First-principles data

* lead mercury telluride PbHgTe2 (R3m), (0001)-plane biaxial strain: +1.2%: r2SCAN+D3(BJ) unit-cell parameter a 4.621 Å, length of lattice vector c 25.14 Å, crystallographic density D_x 7.106 g cm⁻³, mean NN distance 2.903 Å, shortest Hg–X distance (X in the first shell) 2.755 Å, distance from mercury to the furthest atom in its first coordination sphere 3.066 Å
* Sn2GeSe6 (C2/m), (001)-plane biaxial strain: -2.4%: PBE+D3(BJ) unit-cell parameter a 13.34 Å, b-axis length 3.677 Å, length of lattice vector c 9.037 Å, crystallographic density D_x 6.056 g cm⁻³, mean NN distance 2.637 Å, shortest Ge–X distance (X in the first shell) 2.594 Å
* Sr2CrReO6 (Fm-3m), -2.4% biaxial strain in the (111) plane: PBEsol (remark: doubtful) unit-cell parameter a 7.701 Å, crystallographic density D_x 7.421 g cm⁻³, mean NN distance 2.066 Å, shortest Sr–X distance (X in the first shell) 2.680 Å, distance from strontium to the furthest atom in its first coordination sphere 2.778 Å, ε_⊥ (normal to the (111) plane) 2.203 %; vs measured: unstrained Sr2CrReO6 (Fm-3m): a = 7.815 Å (powder, X-ray diffraction)
* ordered Hf0.5Zr0.5N (P4/nmm), (001)-plane biaxial strain: -1%: PBE unit-cell parameter a 3.195 Å, length of lattice vector c 9.181 Å, crystallographic density D_x 10.55 g cm⁻³, mean NN distance 2.256 Å, shortest Hf–X distance (X in the first shell) 2.253 Å, distance from hafnium to the furthest atom in its first coordination sphere 2.277 Å
* TiSiO4 (R-3m), at 4 GPa: PBE unit-cell parameter a 5.385 Å, length of lattice vector c 28.50 Å, crystallographic density D_x 1.948 g cm⁻³, mean NN distance 1.681 Å, shortest Ti–X distance (X in the first shell) 1.764 Å, distance from titanium to the furthest atom in its first coordination sphere 1.811 Å
* ordered Ga0.5Al0.5N (P3m1), ordering with P3m1 symmetry, 33% of pairs unlike: PBE unit-cell parameter a 3.172 Å, length of lattice vector c 15.42 Å, crystallographic density D_x 4.624 g cm⁻³, mean NN distance 1.924 Å
* ordered In0.5Ga0.5AlO3 (Cm): PBEsol unit-cell parameter a 12.25 Å, b-axis length 3.047 Å, length of lattice vector c 5.914 Å, crystallographic density D_x 5.165 g cm⁻³, mean NN distance 1.861 Å, conventional-cell β 103.1 degrees
* Sr3Fe2O5 (Immm), +1% biaxial strain in the (001) plane: PBEsol unit-cell parameter a 3.582 Å, b-axis length 3.823 Å, length of lattice vector c 19.91 Å, crystallographic density D_x 5.535 g cm⁻³, mean NN distance 2.086 Å, shortest Fe–X distance (X in the first shell) 1.882 Å; vs measured: Sr3Fe2O5 (Immm): a = 3.517, b = 3.954, c = 20.917 Å (synchrotron powder X-ray diffraction, on the paper's own axes)